Calculated properties

r2SCANh gives monoclinic Ag2 Hg1 S2 Se2 Si1 in C2 a calculated energy gap of 1.56 eV.

r2SCAN+rVV10 gives tetragonal Mo1 Te4 Ti4 in I4/m a calculated energy gap of 0.00 eV.

HSE06 with spin-orbit coupling predicts that tetragonal Ga4 Ge1 Sb2 Te1 in I-42m has a calculated energy gap of 0.68 eV.

HSE06 hybrid DFT predicts that tetragonal Ba1 O5 Pt1 Sm2 in P4/mbm (remark: 4f levels left out) has a calculated energy gap of 3.90 eV.

DD-r2SCANH with spin-orbit coupling gives CaGa2Te4 in I422 a calculated energy gap of 0.82 eV.

HSE06 with spin-orbit coupling predicts that monoclinic S1 Se1 Sn2 in P2_1/m has a calculated energy gap of 0.93 eV.

vdW-DF3-opt2 gives tetragonal Se1 Ta2 in P4/nmm a calculated energy gap of 0.00 eV. Measurements on it find a band gap of 0 eV (a metal, no gap).

HSE06 hybrid DFT predicts that TmTaO4 in P2/c (remark: 4f levels left out) has a calculated energy gap of 5.70 eV.